With DFT (LDA), we obtain for a neutral H interstitial in InGa2SbAs2 (space group P3m1) (24-atom cell) a density of states within about 0.4 eV of the Fermi level of 0.118 states/eV per atom.

Calculations on a two-dimensional structure of PbSnO2 with BLYP yield a computed band gap of 2.4 eV.

With DFT-PBEsol, we obtain for Ag substituting for Cu in PtCuAl4 (space group P4/mmm) (1 in 4) a lattice constant a of 4.146 Å, a lattice constant c of 5.848 Å, a mean distance from the doped site to its 8 nearest neighbours of 2.619 Å and a change in volume per atom of 1.884 %.

Calculations on Ta2NbW3 (space group Pm) with r²SCAN+rVV10 yield a density of states within about 0.4 eV of the Fermi level of 0.667 states/eV per atom.

Calculations on a BaSb2(010) slab (space group C2/m) (12.9 Å thick film) with DFT-PBE yield a surface energy of 0.3 J/m2.

Calculations on HfZrSi2O8 (space group I-4m2) with DFT-PBE yield a computed widest gap near the Fermi level of 4.853 eV and a computed gap between filled and empty levels of 4.853 eV.

Calculations on ThGeSe (space group I4/mmm) with DFT (r2SCAN) yield a formation energy of -1.5 eV/atom.

When KCl (Fm-3m) is measured, the electron affinity is 0.413 eV. Calculations on a rock-salt KCl(001) slab (18.7 Å thick film) with DFT-PBEsol yield an electron affinity of 1.2 eV.

With DFT (r2SCAN), we obtain for a neutral Hf vacancy (V_{Hf}) in ordered Hf0.5Ti0.5O2 (space group I-4m2) (30-site supercell) a net spin moment of the cell of 4 μB and a largest spin moment on one atom of 1.149 μB.

With DFT-PBE, we obtain for HfWO4 (space group Pmn21) a volume of 12 Å³/atom.

Calculations on an AgPS3(110) slab (space group C2/m) (11.3 Å thick film) with SevenNet-0 (machine-learned potential) yield a surface energy of 0.0 J/m2.

Experiment gives Al2O3 (C2/m) a = 11.86, c = 5.63 Å (powder, X-ray diffraction, on the paper's own axes) and a density of 3600 kg/m³ (θ, approximate value). With DFT-PBE, we obtain for θ-Al2O3 (space group C2/m) a lattice constant a of 11.95 Å, a lattice constant b of 2.945 Å, a lattice constant c of 5.679 Å, a density of 3.491 g/cm³, a mean distance to the nearest neighbour of 1.806 Å and a β of the conventional cell of 104.0 °.

With PW91, we obtain for SnGe2SeTe2 (space group P3m1) an electron effective mass of 0.29 m_e.

With DFT (r2SCAN), we obtain for a Hf3C2N(001) slab (space group I4/mmm) (20.6 Å thick film) a computed band gap of 0.0 eV.

With DFT-PBE, we obtain for GaAlS3 (space group C2/m) (remark: doubtful) a hole mass (harmonic mean over directions) of 0.463 m_e.

With DFT (r2SCAN), we obtain for a Li2ZnGe(110) slab (space group F-43m) (10.8 Å thick film) a density of states within about 0.2 eV of the Fermi level of 0.123 states/eV per atom.

In experiments on NiAl (CsCl structure (B2), Pm-3m), the work function is 4.81 eV ((110) face, photoemission low-energy cutoff). With DFT (LDA), we obtain for the (10-11) surface of NiAl (space group P6/mmm) (10.5 Å film) a work function of 4.5 eV.

Calculations on a HfMoSi(100) slab (space group Pnma) (3.5 Å thick film) with PET-OMAD-S (machine-learned potential) yield a surface energy of 2.8 J/m2.

Calculations on a neutral Co-on-Ni antisite in CoNi (space group R-3m) (32-atom cell) with DFT (r2SCAN) yield a density of states within about 0.4 eV of the Fermi level of 0.986 states/eV per atom, a spin polarisation near the Fermi level of -75.62 %, a net spin moment of the cell of 41.62 μB and a largest spin moment on one atom of 1.940 μB.

With DFT-PBEsol, we obtain for an Ag(111) slab (space group Fm-3m) (21.1 Å thick film) a density of states within about 0.2 eV of the Fermi level of 0.285 states/eV per atom.

Calculations on a sheet of MoTe2 (space group P21/m) (1 layer) with PBE+D3(BJ) yield a cleavage energy of 0.6 J/m2.

When Y (P63/mmc) is measured, the work function is 3.1 eV (photoelectric measurement). Calculations on the (11-20) surface of hcp Y (space group P63/mmc) (3.6 Å film) with DFT (r2SCAN) yield a work function of 2.8 eV.

Calculations on a CuSe(10-10) slab (space group P63/mmc) (10.1 Å thick film) with SevenNet-0 (machine-learned potential) yield a surface energy of 0.3 J/m2.

In experiments on bulk CaSnO3 (R-3), the band gap is 4.4 eV (powder, optical absorption). Calculations on an ilmenite-type CaSnO3(0001) slab (20.3 Å thick film) with DFT-PBEsol yield a computed band gap of 3.0 eV.

Calculations on Al replacing Ni (Al_{Ni}) (site 3 of 3) in Rb4Pd3Ni3S8 (space group C2) (sublattice concentration 1/6) with DFT (r2SCAN) yield a computed widest gap near the Fermi level of 0.812 eV and a computed gap between filled and empty levels of 0.000 eV.

Calculations on a beta-NaFeO2-type LiInSe2(010) slab (4.2 Å thick film) with DFT (r2SCAN) yield a mean distance to the nearest neighbour of 2.484 Å, a distance between the film's outermost nuclei of 2.684 Å and a shortest distance between two atoms of 2.448 Å.

With DFT-PBEsol, we obtain for an Au2Cu5(100) slab (space group C2/m) (13.1 Å thick film) a work function of 4.9 eV.

Calculations on TiTaSi2 (space group P-6m2) with PET-OMAD-S (machine-learned potential) yield a volume of 15 Å³/atom.

With DFT-PBE, we obtain for Si replacing N (Si_{N}) in Al3NP2 (space group C222) (sublattice concentration 1/4) (remark: doubtful: it includes the strain energy of another functional's geometry) a substitution energy of 2.9 eV.

With rSCAN, we obtain for ordered Ga0.4Al0.6As (space group I-4m2) a computed band gap of 1.4 eV.

Calculations on Y2Sc4AlGaN8 (space group P1) with DFT (r2SCAN) yield a mean distance from Ga to its 5 nearest neighbours of 2.164 Å.

With DFT (LDA), we obtain for ordered Mg0.5Hg0.5I2 (space group P21/m) (remark: doubtful) a hole mass (harmonic mean over directions) of 1.152 m_e.